Computed values

HfPtS4 [P2/m], sheet, 1 layer
functional: PBE+D3(BJ)
computed smallest direct gap: 1.099 eV

titanium indium nitride (Ti2InN3) [P-3m1], (10-10) surface plane, film 10.6 angstroms in thickness
functional: SevenNet-0 (machine-learned potential)
surface energy σ: 1.03 J/m2

TaSi [P63/mmc], (0001) surface, 14.8 Å film
functional: DFT-PBEsol
vacuum work function: 4.79 eV

GeSi2O6 [C2], neutral Si-on-Ge antisite, 36-atom cell
functional: HSE06@PBE
computed width of the largest electronic gap close to E_F: 6.643 eV
computed E_gap (HOMO-LUMO): 6.643 eV

In2AlSb3 [P3m1], (11-20) surface, 4.5 Å film
functional: HSEsol
E_vac − E_VBM: 5.35 eV

Te [Pm-3m]
functional: WC
mean atomic volume: 31.1 Å³ per atom
measured: Te (P3121): volume = 34.00 Å³/atom (diffraction)

L12 Fe3Ge
functional: DFT-PBE
remark: doubtful: it includes the strain energy of another functional's geometry
E_f: -0.09 eV/atom

MgN2Si [P3m1], (11-20) surface plane, film 6.2 angstroms in thickness
functional: DFT (r2SCAN)
E_vac − E_VBM: 5.13 eV